Simulation summary

crystal & space group & measured & functional & V/N [Å3/atom] \\
\hline
HfO2 & Pca21 & HfO2 (P21/c): volume 11.53 Å³/atom (diffraction) & PBEsol & 11.0 \\
TaSn & P-6m2 & - & PBE & 29.0 \\